First-principles data

| Crystal | Space group | System | Theory | Cell volume per atom [Å3/atom] | measured |
|---|---|---|---|---|---|
| ilmenite-type manganese metastannate | - | - | r2SCAN+U | 12.1 | volume = 12.02 Å³/atom (diffraction) |
| Ta₄Mo₂Ni₁₆Ge₇ | I4/mmm | - | DFT (r2SCAN) | 12.5 | - |
| MnNi | Pnma | - | DFT (r2SCAN) | 11.9 | MnNi (P4/mmm): volume = 11.89 Å³/atom (diffraction) |
| Na9CaZr24N36 | P2/m | - | DFT (r2SCAN) | 13.3 | - |
| MnTiN₂ | P2/c | - | DFT (r2SCAN) | 10.0 | - |
| Li₄Mg₂GeSe₂ | P3̄m1 | - | r2SCANh | 19.4 | - |
| Cu₂WO₄ | C2/c | - | r2SCAN+U+rVV10 | 12.1 | Cu2WO4 (P1): volume = 12.58 Å³/atom (diffraction) |
| 2H-vanadium(IV) telluride | - | - | r2SCAN+rVV10 | 26.2 | VTe2 (C2/m): volume = 24.47 Å³/atom (diffraction) |
| CaSnS₂ | R3̄m | - | r2SCAN+rVV10 | 23.9 | - |
| Ca₄SiTe₂ | I4̄2d | - | r2SCAN+rVV10 | 28.8 | - |
| Sc₂₈InAs₂₄Te₈ | P3̄m1 | ISPIN = 1 | r2SCAN+rVV10 | 22.3 | - |
| Sn₃GeMo₄O₁₆ | Pm | - | DFT (r2SCAN) | 17.6 | - |